DFT results

Crystal, Symmetry, Case, Functional, Remark, Electron work function [eV], experiment
ordered RuGe0.5Si0.5(100) slab, P21, 14.3 Å thick layer, PBE, -, 4.6, -
NbMnGe4, -, "(100) film, about 8 Å thick ({001} on the underlying tetragonal axes)", WC, -, 4.5, -
W6Mo(110) slab, C2/m, 13.0 Å thick layer, PBEsol, -, 4.6, -
graphite (C), P63/mmc, "2D form, 2L", PBE, doubtful, 4.1, "C (graphene, P63/mmc): work function = 4.34 eV (monolayer, film)"
Pt2Mo-type VNi2(100) slab, Immm, 6.2 Å thick layer, LDA, -, 4.6, -
Na3N, P6/mmm, "(11-20) surface, 6.6 Å film", RPBE+D3, doubtful, 2.8, -
HfTa2Ge2Si4(001) slab, C222, 13.4 Å thick layer, PBEsol, -, 4.3, -
GeGaSbTe4, -, "Sn_Ge center in a sheet, site fraction 1/4", PBEsol, doubtful, 4.8, -
InAg3(100) slab, I4/mmm, 8.4 Å thick layer, PBE, -, 4.2, -
SrNi2As2(101) slab, I4/mmm, 11.4 Å thick layer, PBEsol, -, 4.5, -
ZrTe2, P-3m1, "2D form, 1L nanosheet", PBE+rVV10L, -, 4.9, -
fluorite-type Al2Cu(110) slab, -, 4.0 Å thick layer, PBEsol, -, 4.5, -
RuGa3(100) slab, P42/mnm, 16.0 Å thick layer, LDA, -, 4.4, -
IrPtGeSi(010) slab, Pmn21, 11.0 Å thick layer, r2SCAN, -, 4.9, -
NiAg2Al3, P4/mmm, "(110) surface, 4.2 Å film", r2SCAN, -, 4.4, -
Ta2PdSe6, C2/m, "sheet, 2 layers", rev-vdW-DF2, -, 5.3, -